Rh2PtInB [P4/mmm] by r2SCAN+rVV10 → ΔH_f -0.44 eV/atom
TiNbSnC [P63mc] by DFT (PBEsol) → density of electronic states g(E) within roughly 0.2 eV on either side of the Fermi level 0.545 states/eV per atom, G_H 90.43 GPa, isotropic Young's modulus in the Voigt–Reuss–Hill (VRH) scheme 229.8 GPa, elastic stiffness coefficient c11 266.8 GPa, elastic stiffness coefficient c12 116.8 GPa, elastic stiffness coefficient c13 111.0 GPa
KBiO2 [C2/c], +2% biaxial strain in the (010) plane by DFT-LDA (remark: doubtful: it relaxed to a cell whose proportions differ from the given one's by over 8%) → elastic strain energy 5.360 meV atom⁻¹, direction-averaged in-plane stress σ_ip (positive for tension) 2.450 GPa
RbMgAgTe2 [I-4m2], on the lattice of CsMgAgTe2 by DFT (PBEsol) → computed bandgap 1.38 eV
B3P2Bi [P3m1], on the lattice of B3P2Sb by HISS → density of electronic states g(E) within roughly 0.4 eV on either side of the Fermi level 0.041 states/eV per atom
KSrSb [F-43m] by DFT (PBEsol) → ΔH_f -0.72 eV/atom
Na2AgI3 [Immm] by r2SCAN meta-GGA → ΔH_f -1.18 eV/atom
K4IClBr2 [I-4], +0.75% biaxial strain in the (001) plane by DFT (PBEsol) → lowest Γ-point phonon frequency excluding acoustic modes (imaginary reported as negative) 32.88 cm⁻¹, orientationally averaged electronic relative permittivity ε_r,∞ 2.125, n_∞ (orientational average) 1.458, refractive index difference n_e − n_o -0.004
Ru2Si [Fm-3m] by rev-vdW-DF2 (remark: without LO-TO splitting) → ω_max(Γ) 392 cm⁻¹
In2AlP2As [I-4m2] by SCAN (remark: doubtful: it includes the strain energy of another functional's geometry) → ΔH_f -0.44 eV/atom
SrZnO2 (strontium zinc oxide) [P3121] by rigid-ion Morse (force field) → lowest Γ-point phonon frequency excluding acoustic modes (imaginary reported as negative) 50.98 cm⁻¹
L10 AuCu [P4/mmm], -2.4% uniaxial strain along [001] by EAM (force field) → mean atomic volume 14.4 A^3/atom [observed: unstrained AuCu (P4/mmm): volume = 14.39 Å³/atom (diffraction)]
TiCrRu5Ir [Amm2] by r2SCAN+SOC → density of electronic states g(E) within roughly 0.2 eV on either side of the Fermi level 0.979 states/eV per atom
In4PSb3 [R3m] by r2SCAN meta-GGA → lowest Γ-point phonon frequency excluding acoustic modes (imaginary reported as negative) 29.98 cm⁻¹
Sr2Ni2In3Sn3 [C2] by r2SCAN+rVV10 → computed bandgap 0.00 eV
Mg3ZnO4 [Pmmm], -3% uniaxial strain along [010] by PBEsol on HSE06 bands+SOC → isotropically averaged electron mobility μ_e at 300 K 208.9 cm2/V·s, longitudinal electron mobility (parallel to stress, 300 K) 216.2 cm2/V·s, average μ_e perpendicular to the stress direction at T = 300 K 205.2 cm2/V·s
Mg3Ga [Pm-3m] by DFT-LDA → lowest Γ-point phonon frequency excluding acoustic modes (imaginary reported as negative) 135.3 cm⁻¹
CsInMo2O8 [P-3m1] by SevenNet-0 (machine-learned potential) → mean atomic volume 21.5 A^3/atom
Mg2NiPd [Fm-3m], on the lattice of Mg2NiCu by HSE06 hybrid DFT → spin polarization near the Fermi level 37.80 %, maximum local spin moment 0.499 μ_B
TaTiWSi6 [Fmm2] by rSCAN → density of electronic states g(E) within roughly 0.2 eV on either side of the Fermi level 0.244 states/eV per atom
BaGeTe2 [R-3m] by WC → reciprocal of the direction-averaged inverse hole effective mass 0.430 m_e
NaAuBaTeSe [P2], -2.4% uniaxial strain along [010], other dimensions held by DFT (PBEsol) → ε_s 12.1
SrAg2S2 [P-3m1] by WC → reciprocal of the direction-averaged inverse hole effective mass 0.320 m_e
MnAu4 [I4/m] by HSE06 hybrid DFT → computed bandgap 0.00 eV
CaAu4Sb2 [R-3m] by PET-OMAD-S (machine-learned potential) (remark: without LO-TO splitting) → ω_max(Γ) 174 cm⁻¹
ZrHfPt [P4/nmm] by HSE06 hybrid DFT → mean atomic volume 19.6 A^3/atom
SrMgAu2 [P4/mmm] by DFT (PBEsol) → lowest Γ-point phonon frequency excluding acoustic modes (imaginary reported as negative) 57.67 cm⁻¹
RbKS [Pnma] by MACE-MPA-0 (machine-learned potential) → ΔH_f -1.03 eV/atom
CoNiCu [P3m1] by MVS → net magnetization 0.87 μ_B/atom
HfZrTi2As2 [I4mm], at 10 GPa by HSE06 hybrid DFT → density of electronic states g(E) within roughly 0.2 eV on either side of the Fermi level 0.336 states/eV per atom
Mn3N [P-6m2] by DFT-LDA → computed bandgap 0.00 eV
geikielite (magnesium titanate), -4.5% uniaxial strain along [0001] by DD-r2SCANH → computed minimum direct band gap 5.944 eV [observed: unstrained MgTiO3 (geikielite, R-3): band gap = 3.7 eV]